DFT results

Q: What does PBEsol give for L21 MnNi2Sn(110) (6.3 Å thin film)?
A: The mean nearest-neighbour (NN) spacing is 2.512 Å, the film thickness (nucleus to nucleus) is 4.620 Å and the smallest interatomic separation is 2.448 Å.

Task: estimate the PBE result for CoNi2Si6 in P-3m1, no. 164.
Answer: a-axis lattice constant 3.803 Å, c-axis length 9.413 Å, mass per unit volume 4.857 g cm⁻³, mean nearest-neighbour (NN) spacing 2.314 Å and smallest interatomic separation 2.289 Å

Q: What does PBE give for Ga replacing Sn (Ga_Sn) (site 1 of 2) in GeN4SiSn in Pm, no. 6 (1/4 substitution)?
A: The a-axis lattice constant is 7.964 Å, the cell parameter along the b axis is 3.123 Å, the c-axis length is 8.234 Å, the avg. dopant–NN distance (4 neighbors) is 1.924 Å and the per-atom volume change ΔV/V0 is -1.740 %.

Q: What does LDA give for Mn2NiPt(110) in Pmmm, no. 47 (4.2 Å thin film) (remark: doubtful)?
A: The mean nearest-neighbour (NN) spacing is 2.260 Å, the film thickness (nucleus to nucleus) is 2.114 Å and the smallest interatomic separation is 2.091 Å.

Q: What does r2SCAN give for Ni3Sb2Sn2 in C2/m, no. 12?
A: The density of states within about 0.2 eV of the Fermi energy is 0.411 states/eV per atom.

Q: What does PET-OMAD-S (machine-learned potential) give for C40 MoSi2?
A: The cell volume per atom is 13 Å^3/atom.
In the lab, MoSi2 (I4/mmm) shows a volume of 13.42 Å³/atom (diffraction).

Q: What does BLYP+D3 give for Ca replacing Na (Ca_Na) in F2HNa in I4/mcm, no. 140 (1/8 substitution)?
A: The calculated widest DOS gap near the Fermi level EF is 6.602 eV and the calculated energy of the lowest unoccupied state relative to the highest occupied state is 0.000 eV.

Task: estimate the r2SCAN+SOC result for MoN2Ti(10-10) in P-3m1, no. 164 (7.4 Å thin film) (remark: doubtful: it includes the strain energy of another functional's geometry).
Answer: γ_surf 2.2 J m-2

Task: estimate the r2SCAN+D3(BJ) result for a neutral N vacancy defect (Vac_N) in H2LiN in C2, no. 5 (32-site supercell).
Answer: calculated widest DOS gap near the Fermi level EF 2.840 eV and calculated energy of the lowest unoccupied state relative to the highest occupied state 0.812 eV

Task: estimate the PET-MAD-S 1.6+D3(BJ) (machine-learned potential) result for Bi2Te3 in R-3m.
Answer: elastic stiffness coefficient c44 18.88 GPa and ν (Hill average) 0.265
When Bi2Te3 (R-3m) is measured, the C44 is 27.38 GPa (single crystal, 300 K).

Task: estimate the PBEsol result for ordered Si0.375Ge0.625 in P-43m, no. 215.
Answer: calculated energy of the lowest unoccupied state relative to the highest occupied state 0.176 eV

Task: estimate the SevenNet-l3i5 (machine-learned potential) result for Se replacing N (Se_N) in rock-salt NTi (1/16 substitution).
Answer: substitution energy 4.3 eV